First-principles data

crystal; theory; atomic volume [Å³/atom]; measured
YLF (LiYF4); DFT (r2SCAN); 11.9; volume = 11.93 Å³/atom (diffraction)